{"formula": "MoSTe", "sg": "Pm", "xc": "rev-vdW-DF2", "calculated direct band gap [eV]": 0.667}
{"formula": "Tl2BiSbS4", "sg": "C2/m", "case": "shear strain of +1.5% between the [100] and [010] directions", "xc": "HSE", "calculated direct band gap [eV]": 0.412}
{"formula": "h-BN", "sg": "P6_3/mmc", "case": "(0001)-plane biaxial strain: -1.5%", "xc": "GW (G₀W₀@PBE)", "calculated direct band gap [eV]": 5.307, "observed": "BN (hexagonal (h-BN), P63/mmc): smallest direct gap = 6.4 eV (film, 300 K, photocurrent spectroscopy)"}
{"formula": "AlB2N3", "sg": "Cm", "case": "at 4 gigapascals", "xc": "rev-vdW-DF2", "calculated direct band gap [eV]": 3.049}
{"formula": "chalcopyrite LiInTe2", "sg": "I-42d", "xc": "HSE06@PBE", "calculated direct band gap [eV]": 2.030, "observed": "band gap = 1.5 eV (tetragonal, direct)"}
{"formula": "ZnSe", "case": "fixed ZnS cell", "xc": "GW (G₀W₀@PBE)", "calculated direct band gap [eV]": 3.159, "observed": "unstrained ZnSe (wurtzite, P63mc): band gap = 2.8 eV (0 K, direct)"}
{"formula": "GeSb2Te4", "case": "sheet", "xc": "HSE", "calculated direct band gap [eV]": 1.069}
{"formula": "ordered Ga1.5Al0.5O3", "sg": "Cm", "case": "+1.2% axial strain in the [100] direction", "xc": "HSE06@PBE", "calculated direct band gap [eV]": 4.479, "observed": "Ga1.5Al0.5O3 (alloy, monoclinic beta, C2/m): band gap = 5.15 eV (film, XPS energy loss onset)"}
{"formula": "Pb3S2Se", "sg": "P-3m1", "xc": "GGA-PBEsol", "calculated direct band gap [eV]": 0.181}
{"formula": "ordered Hf0.25Ti0.25Zr0.5O2", "sg": "I-42m", "xc": "GW (G₀W₀@PBE)", "calculated direct band gap [eV]": 5.433}
{"formula": "Sc6BN7", "sg": "C2/m", "xc": "HSE", "remark": "doubtful: the step to a band edge, which was taken from another method's bands, may not hold here", "calculated direct band gap [eV]": 1.723}
{"formula": "ordered Mg0.5Zn0.5O", "sg": "Cm", "xc": "DFT-LDA", "calculated direct band gap [eV]": 1.737, "observed": "Mg0.5Zn0.5O (alloy, P63mc): band gap = 4.5 eV (film)"}
{"formula": "K2ClBr", "sg": "R-3m", "xc": "HSE06@PBE", "calculated direct band gap [eV]": 5.778}
{"formula": "GaAl3N4", "sg": "P-43m", "xc": "WC", "calculated direct band gap [eV]": 3.314, "observed": "GaAl3N4 (alloy, P63mc): band gap = 5.2 eV (film, doped, 295 K, photoluminescence)"}
{"formula": "GeS", "sg": "Cmcm", "xc": "HSE06@PBE", "calculated direct band gap [eV]": 1.414, "observed": "GeS (Pnma): smallest direct gap = 1.7 eV (single crystal, 20 K, photoreflectance)"}
{"formula": "Ga3NO3", "sg": "P6_3/m", "xc": "HSE06@PBE", "calculated direct band gap [eV]": 1.444}